KVO₂ [P4/mmm] by MACE-MPA-0 (machine-learned potential) → atomic volume 13.1 Å^3/atom
Zr₁₁VO₂₄ [Pmm2], (001) in-plane biaxial strain of +2% by CHGNet 0.3.0+D3(BJ) (machine-learned potential) → atomic volume 11.6 Å^3/atom
NaNbO₂ [P3m1] by PBE → atomic volume 11.7 Å^3/atom [experiment: NaNbO2 (P63/mmc): volume 11.01 Å³/atom (diffraction)]
Pd₃Cd₃As₂ [Pm] by PET-OMAD-S (machine-learned potential) (remark: doubtful: it relaxed to a cell whose proportions differ from the given one's by over 8%) → atomic volume 18.3 Å^3/atom
Sr2TiNbO6 [P4/mmm], -3% biaxial strain in the (001) plane by PET-OMat-S (machine-learned potential) → atomic volume 12.5 Å^3/atom
LiNi3Cu3Sn [Amm2] by PBEsol → atomic volume 12.2 Å^3/atom
Mo₄SSe₇ [Pm], -2.4% strain applied along the [100] axis by rev-vdW-DF2 → atomic volume 20.5 Å^3/atom
wurtzite InAs [P6₃mc] by PBE+D4 → atomic volume 28.5 Å^3/atom [experiment: InAs (F-43m): volume 27.79 Å³/atom (diffraction)]
rocksalt RbBr, P = 3 GPa by PBE+SOC → atomic volume 36.5 Å^3/atom [experiment: RbBr (Fm-3m) at ambient pressure: volume 40.65 Å³/atom (diffraction)]
LiAsF6 [R-3], +0.8% biaxial strain in the (0001) plane by PBEsol (remark: doubtful: two programs disagree under PBEsol) → atomic volume 12.4 Å^3/atom
YAl3O6 [R3], +2.4% uniaxial strain along [0001] by PET-OMAD-S (machine-learned potential) → atomic volume 9.8 Å^3/atom
CsKGe₂Cl₆ [P4/mmm], P = 6 GPa by MACE-MPA-0 (machine-learned potential) → atomic volume 25.4 Å^3/atom